Computed values

Crystal, Symmetry, Case, Method, Remark, Result, experimental value
NiO₁₀Se₂V₂, P1̄, -, DFT (PBEsol), -, largest atomic spin magnetic moment 1.479 μB, -
double perovskite CuIrO₆Sr₂, -, "(100) facet, 5.3 Å film", PBEsol+SOC, not the ground state, largest atomic spin magnetic moment 0.000 μB, -
Sc4TiIn5, P4/mmm, -, r2SCAN meta-GGA, -, largest atomic spin magnetic moment 0.611 μB, -
Mn2GeO4, Pbam, "(010) surface, 13.9 Å film", r²SCAN+rVV10, not the ground state; doubtful: the result may have an error that comes from the set-up or the analysis, largest atomic spin magnetic moment 4.329 μB, -
AsNi₂O₆Sc, R3, -, PBEsol+SOC, -, largest atomic spin magnetic moment 1.382 μB; maximum magnitude of the site-projected orbital moment 0.114 μB, -
CrGaMgS₄, Imma, -, r2SCAN meta-GGA, -, largest atomic spin magnetic moment 2.886 μB, -
Fr₂Te₂Zn, C2/c, "neutral point defect Hᵢ, 30-atom cell", DFT-LDA, "doubtful: differences from other cells or methods may come from unequal k-meshes, smearings or other settings", largest atomic spin magnetic moment 0.224 μB, -
Cs2OsO2F4, C2/m, "neutral O vacancy, 36-atom cell", DFT (PBEsol), "doubtful: differences from other cells or methods may come from unequal k-meshes, smearings or other settings", largest atomic spin magnetic moment 0.807 μB, -
Mg₂MnO₆Pb, R3, -, PBEsol+U, -, largest atomic spin magnetic moment 2.815 μB, -
CrFO₄P, C2/c, -, r²SCAN+rVV10, -, largest atomic spin magnetic moment 1.844 μB, -
BiMnO₅V, P1̄, -, DFT (PBEsol), -, largest atomic spin magnetic moment 3.976 μB, -
triclinic copper(II) tungstate, -, -, BEEF-vdW, not the ground state, largest atomic spin magnetic moment 0.618 μB, "ordered moment 0.67 μB (triclinic cuproscheelite, for Cu)"
O₂TeU₂, I4/mmm, -, vdW-DF2, -, largest atomic spin magnetic moment 2.702 μB, -
Mn2NiO8, -, sheet, DFT (PBEsol), -, largest atomic spin magnetic moment 1.233 μB, -
CoCuF₆, C2/m, "point defect Ag_Cu, 1 in 4", HSE06 hybrid DFT, -, largest atomic spin magnetic moment 3.274 μB, -
BiF₆Ru, R3̄, -, r²SCAN+D3(BJ)-ATM, -, largest atomic spin magnetic moment 0.733 μB, -
CoO₆RuSr, P312, -, r2SCAN meta-GGA, -, largest atomic spin magnetic moment 1.147 μB, -
monoclinic lithium hexafluorovanadate(III), -, -, vdW-DF2, -, largest atomic spin magnetic moment 1.822 μB, -
beta-zinc molybdate, -, "point defect Re_Zn, 1 in 4", HLE16, "doubtful: differences from other cells or methods may come from unequal k-meshes, smearings or other settings", largest atomic spin magnetic moment 2.128 μB, -
MoO₆TiZr, P1, -, SCAN+rVV10, -, largest atomic spin magnetic moment 1.564 μB, -
VRu3Si2, P4/mmm, -, rMS-RPBEl, doubtful, largest atomic spin magnetic moment 0.925 μB, -
NaCuMnSe2, Cm, -, r2SCAN meta-GGA, -, largest atomic spin magnetic moment 4.266 μB, -
AlFe₂LaO₆, Imm2, "(100) facet, 5.6 Å film", r2SCAN meta-GGA, -, largest atomic spin magnetic moment 3.915 μB, -
BaF₈Sn₂V, P1̄, "(010) facet, 16.5 Å film", HISS, -, largest atomic spin magnetic moment 2.454 μB, -
double perovskite CoFeLa₂O₆, R3̄, "(112̄0) facet, 10.9 Å film", r2SCAN meta-GGA, -, largest atomic spin magnetic moment 3.842 μB, -
zircon-type thulium vanadate, -, -, DFT (PBEsol), -, largest atomic spin magnetic moment 1.874 μB, -
CuO₇Si₂Sr₂, P4̄2₁m, -, AM05, -, largest atomic spin magnetic moment 0.587 μB, -
S₅SeSn₂V, Cm, "sheet, 1 layer", HSE06+D3(BJ), -, largest atomic spin magnetic moment 1.101 μB, -
CrCsTe₂, R3̄m, "(112̄0) facet, 4.1 Å film", HSE06 hybrid DFT, -, largest atomic spin magnetic moment 3.553 μB, -
CaMn2NAs, Cmcm, -, GAM, -, largest atomic spin magnetic moment 3.618 μB, -
Fe₅MnNi₃Pd₃, Cm, "neutral point defect Mn_Ni (site 2 of 3), 36-atom cell", DFT (PBEsol), -, largest atomic spin magnetic moment 3.439 μB, -
GdScO3, Pnma, -, HSE06 hybrid DFT, -, largest atomic spin magnetic moment 6.931 μB, -